Computed values

With r2SCAN meta-GGA, we obtain for CsZnH3 [P63/mmc, hexagonal] a mean atomic volume of 19.4 A^3/atom. With r2SCAN meta-GGA, we obtain for Sr2LaVO6 [Cmc21, orthorhombic] a calculated density of 4.67 g/cc, an E_compound − E_competing phases of 3 meV per atom and a cohesive energy (E_coh) of 6.17 eV per atom. Calculations on Cu5Ti2I13 [P1, triclinic] with HSE06 hybrid DFT yield a calculated Eg (direct) of 1.10 eV. With r2SCAN meta-GGA, we obtain for NiGa5 [I4/mcm, tetragonal] a rigidity modulus of 53 GPa and an elastic modulus (E) of 133 GPa. With DFT (PBE), we obtain for HfMoSi [Pnma, orthorhombic] (spin-unpolarized) a rigidity modulus of 104 GPa and an elastic modulus (E) of 263 GPa. Calculations on Cr3ReB4 [Imm2, orthorhombic] with DFT (PBE) yield a calculated energy band gap of 0.00 eV. With DFT (PBE), we obtain for Heusler Co2MnSi [Fm-3m, cubic] a heat of formation of -0.43 eV per atom. In the lab, it shows a formation enthalpy of -169 kJ/mol (at 298 K, by direct synthesis calorimetry). Calculations on half-Heusler titanium nickel tin [F-43m, cubic] with DFT (PBE) yield a calculated density of 7.10 g/cc, an E_compound − E_competing phases of -112 meV per atom and a cohesive energy (E_coh) of 4.94 eV per atom. When it is measured, the density is 7.14 g/cm³ (AgAsMg type, powder, X-ray density).